r2SCAN+U predicts that CaFeGaO₄ (Cmcm) has a vibrational free energy (50 K) of 66 meV/atom, a vibrational free energy (100 K) of 64 meV/atom, a vibrational free energy (200 K) of 56 meV/atom, a vibrational free energy (298 K) of 39 meV/atom, a vibrational free energy (600 K) of -46 meV/atom and a vibrational free energy (1000 K) of -216 meV/atom. HSE06 hybrid DFT gives BaO₇Te₂Zn (Ama2) an electronic permittivity of 3.76, a refractive index of 1.94, a birefringence of 0.200, a reflectance below the gap of 0.102 and an electronic polarisability of 18.0 Å³ per formula unit. HSE06 + SOC gives conduction electrons in Ba₄Bi₃O₁₂Sb (C2/m) a Seebeck coefficient at 600 K (doping 1e+18 per cm³) of -547 μV/K, a Seebeck coefficient at 600 K (doping 1e+19 per cm³) of -354 μV/K, a Seebeck coefficient at 600 K (doping 1e+20 per cm³) of -189 μV/K and a Seebeck coefficient at 600 K (doping 1e+21 per cm³) of -60 μV/K. r2SCAN meta-GGA gives DyZn5 (P6/mmm) a phonon-limited resistivity at 300 K of 18.0 μΩ cm. r2SCAN+U gives Cr₂O₇Y₂ (I4₁/a) a vibrational free energy (50 K) of 66 meV/atom, a vibrational free energy (100 K) of 65 meV/atom, a vibrational free energy (200 K) of 56 meV/atom, a vibrational free energy (298 K) of 40 meV/atom, a vibrational free energy (600 K) of -45 meV/atom and a vibrational free energy (1000 K) of -213 meV/atom. r2SCAN meta-GGA predicts that La2MnZnAs2O2 (P-4m2) (at 600 K) has a cubic forces at classical thermal displacements percent of harmonic of 24, a four phonon percent of heat carrying phonons scattering of 11 and a tunnelling percent of conductivity of 4. r2SCAN meta-GGA gives Nd₂S₅Sn (Pbam) a mean on site force constant (Nd) of 121 N/m, a mean on site force constant (Sn) of 154 N/m and a mean on site force constant (S) of 108 N/m. r2SCAN+U gives α-sodium manganese dioxide (C2/m) a volume of 10.8 Å³/atom. As measured, it has a volume of 10.70 Å³/atom (diffraction). r2SCAN+U predicts that Ag₃CrF₆ (R3̄c) has a net moment of 0.30 μB/atom. HSE06 + SOC predicts that conduction electrons in alpha-zirconium tungstate has a highest power factor over relaxation time (300 K) of 13 ×10¹⁰ W/(m K² s), a highest power factor over relaxation time (600 K) of 13 ×10¹⁰ W/(m K² s) and a highest power factor over relaxation time (900 K) of 13 ×10¹⁰ W/(m K² s). r2SCAN meta-GGA gives O₂₀Sn₉Ti (C2/m) (remark: without LO-TO splitting) a top optical phonon of 769 cm-1. r2SCAN + SOC gives rhenium ditelluride (P1̄) (remark: The undoped crystal's own electrons and holes change the coefficient by 10 μV/K or more up to 10¹⁹ per cm³ at 600 K and up to 10²⁰ at 900 K, and the second set's often at heavier doping and lower temperature too. Those values hang on the gap, and on giving electrons and holes the same relaxation time. r2SCAN usually makes a gap too narrow. HSE06 gives these bands a gap of 0.81 eV) a undoped Seebeck coefficient with scattering by density of states (300 K) of 326 μV/K, a undoped Seebeck coefficient with scattering by density of states (600 K) of 254 μV/K and a undoped Seebeck coefficient with scattering by density of states (900 K) of 216 μV/K.